PBEsol predicts that YZnGaO$_{4}$ (R3m, no. 160) ((10$\bar{1}$0) plane strained biaxially by +1.6%, remaining dimensions unchanged) has a strain energy E$_{s}$ of 5.845 meV atom⁻¹ and an average in-plane normal stress (+ tensile, − compressive) of 5.517 GPa.
PBEsol gives Li2GeWO6 (P4/m) a mass per unit volume of 6.027 g/cm³, an average nearest-neighbour interatomic distance of 1.976 angstrom, a lattice constant a of 5.162 angstrom, a cell parameter along the c axis of 3.787 angstrom and an average Ge-site bond length (6 nearest neighbors) of 1.894 angstrom.
MACE-MPA-0 (machine-learned potential) gives B$_{2}$AlP$_{2}$As (P3m1, no. 156) a volume per atom of 15.2 Å³ per atom.
WC predicts that WAl (Cmmm, no. 65) has a volume per atom of 15.2 Å³ per atom.
WC gives CaSnPbCl6 (P312) (remark: doubtful) a reciprocal of the direction-averaged inverse hole effective mass of 0.876 m_0.
As measured, Te (P3121) has a highest zone-centre phonon of 141.1 cm⁻¹ (hexagonal (trigonal) tellurium, Raman). PBE+D3(BJ) gives trigonal Te (remark: without LO-TO splitting) a highest Γ-point phonon frequency of 127 cm^-1.
In experiments on Ba2PbO4 (I4/mmm), the band gap is 1.45 eV (powder, diffuse reflectance). LDA predicts that Ruddlesden-Popper Ba2PbO4 (I4/mmm) has a calculated band gap of 1.17 eV.
LAK predicts that PdNiSi$_{2}$ (Pmn2$_{1}$, no. 31) (remark: doubtful: it includes the strain energy of another functional's geometry) has a ΔE$_{f}$ of -0.26 eV/atom.
r2SCAN gives Ba$_{4}$Hf$_{3}$ZrS$_{12}$ (P$\bar{1}$, no. 2) a lattice constant a of 7.012 angstrom, a b-axis lattice constant of 7.064 angstrom, a cell parameter along the c axis of 9.965 angstrom, a mass per unit volume of 5.250 g/cm³, an average nearest-neighbour interatomic distance of 2.650 angstrom and a distance from barium to the closest atom in its first coordination shell of 3.165 angstrom.
PET-OMAD-S (machine-learned potential) predicts that Li13Ge5 (P-3m1) has a G$_{VRH}$ of 25.80 GPa, a Hill Young's modulus E$_{H}$ of 61.81 GPa, a C$_{11}$ of 81.90 GPa, a C$_{12}$ of 15.36 GPa, a C$_{13}$ of 1.09 GPa and a C$_{33}$ of 108.3 GPa.
EAM (force field) predicts that Fe2CoPt (R3m) has a G$_{VRH}$ of 44.32 GPa, a Hill Young's modulus E$_{H}$ of 121.4 GPa, a C$_{11}$ of 251.6 GPa, a C$_{12}$ of 128.8 GPa, a C$_{13}$ of 94.25 GPa and a C$_{33}$ of 257.0 GPa.
PBEsol gives tetragonal Ba2RuSnO6 (P4/mmm) (+1% biaxial strain in the (001) plane) (remark: doubtful) a spin polarisation of the electronic states near the Fermi level of 2.42 % and a maximum local spin moment of 0.819 μ_B.
CHGNet 0.3.0 (machine-learned potential) predicts that SnS$_{2}$ (Fd$\bar{3}$m, no. 227) (+1% biaxial strain parallel to (001)) has a volume per atom of 25.0 Å³ per atom.
vdW-DF-cx gives rock salt RbH ((001) plane strained biaxially by +1.5%, remaining dimensions unchanged) a frequency of the lowest Γ-point optical mode (negative values denote imaginary frequencies) of 385.2 cm^-1.
WC predicts that SbAsTa$_{2}$O$_{8}$ (P1, no. 1) has a calculated band gap of 2.36 eV.
PBEsol gives Na4Br3Cl (Pm-3m) (at 2 GPa) (remark: without LO-TO splitting) a highest Γ-point phonon frequency of 195 cm^-1.
PBE predicts that HfMo$_{2}$C$_{2}$Si (P3m1, no. 156) has a near-Fermi-level density of states (DOS, window half-width ≈ 0.2 eV) of 0.779 states/eV per atom.
LAK gives MoVS$_{2}$Se$_{2}$ (P3m1, no. 156) a net magnetic moment μ of 0.15 μ_B/atom.
r²SCAN+D3(BJ) gives Ga$_{3}$PAs$_{2}$ (Imm2, no. 44) a polycrystalline transverse sound velocity of 3.224 km/s and a Debye temperature (elastic) of 382.2 K.
CHGNet 0.3.0 (machine-learned potential) gives PtCu (P3m1, no. 156) (+2.25% biaxial strain parallel to (0001)) a strain energy E$_{s}$ of 9.616 meV atom⁻¹ and an average in-plane normal stress (+ tensile, − compressive) of 4.574 GPa.
r2SCAN gives Zr$_{2}$InC MAX phase a volume per atom of 18.4 Å³ per atom.
r²SCAN+rVV10 predicts that ordered Sn$_{0.5}$Ge$_{0.5}$O (P4/nmm, no. 129) has a lattice constant a of 3.681 angstrom, a cell parameter along the c axis of 9.067 angstrom, a mass per unit volume of 6.036 g/cm³, an average nearest-neighbour interatomic distance of 2.139 angstrom, a distance from tin to the closest atom in its first coordination shell of 2.193 angstrom and a longest Sn bond length in the first coordination shell of 2.193 angstrom.
LDA predicts that Ti$_{2}$NbVO$_{8}$ (C2/m, no. 12) (at 3 GPa) has a near-Fermi-level density of states (DOS, window half-width ≈ 0.4 eV) of 0.402 states/eV per atom, a spin polarisation of the electronic states near the Fermi level of 64.23 % and a maximum local spin moment of 1.181 μ_B.
As measured, unstrained In0.5Ga0.5Sb (alloy, F-43m) has a band gap of 0.43 eV. PBE+D3 gives CuPt-ordered In$_{0.5}$Ga$_{0.5}$Sb (-1% [11$\bar{2}$0] uniaxial strain) a calculated band gap of 0.00 eV.
MACE-MPA-0 (machine-learned potential) predicts that D022 VAl$_{3}$ (I4/mmm, no. 139) has a bulk modulus B$_{0}$ of 122 GPa.
PBE gives VSi (Cmmm, no. 65) a ΔE$_{f}$ of -0.31 eV/atom.
PBE gives hcp Ag (P63/mmc) (remark: doubtful) a mean Fermi speed of 12.70 10⁵ m/s.
r2SCAN gives AuAg2Cu2In7 (P2) (at 6 GPa) a lattice constant a of 5.212 angstrom, a b-axis lattice constant of 9.402 angstrom, a cell parameter along the c axis of 5.328 angstrom, a mass per unit volume of 9.709 g/cm³, an average nearest-neighbour interatomic distance of 2.735 angstrom and a distance from gold to the closest atom in its first coordination shell of 2.784 angstrom.
PET-MAD-S 1.6 (machine-learned potential) gives WCrO6 (P4/mmm) a G$_{VRH}$ of 124.1 GPa, a Hill Young's modulus E$_{H}$ of 314.0 GPa, a C$_{11}$ of 562.1 GPa, a C$_{12}$ of 60.20 GPa, a C$_{13}$ of 53.48 GPa and a C$_{33}$ of 544.0 GPa.
SevenNet-0 (machine-learned potential) predicts that Ca$_{2}$ZrTiO$_{6}$ (P4mm, no. 99) (remark: doubtful: it relaxed to a cell whose proportions differ from the given one's by over 8%) has an energy relative to the P4/mmm phase of -70.15 meV atom⁻¹.
PET-OMat-S (machine-learned potential) predicts that NaMgHBr$_{2}$ (Pmmm, no. 47) (at 5 GPa) has a volume per atom of 19.1 Å³ per atom.
PBE predicts that ScNi$_{5}$ (P6/mmm, no. 191) (-1.2% biaxial strain parallel to (10$\bar{1}$0)) has a calculated band gap of 0.00 eV.